First-principles data

With B3LYP, we obtain for CaB3O3(OH)5·4H2O in P21/c a V/N of 8.9 Å^3/atom.
Calculations on hexagonal copper(II) sulfide with PBE0 yield a magnetization M of 0.00 μ_B/atom.
Calculations on TiCu2Rb2S4 in P42/mcm, no. 132 with HSEsol yield a computed E_g of 2.54 eV. In experiments on TiCu2Rb2S4 (P42/mcm), the optical gap is 2.19 eV (at an unstated temperature, from optical measurements).
Calculations on NaCl-type lithium bromide with DFT (LDA) yield an a-axis lattice constant of 5.311 Å. In experiments on it, a = 5.5 Å (rock-salt, powder X-ray diffraction).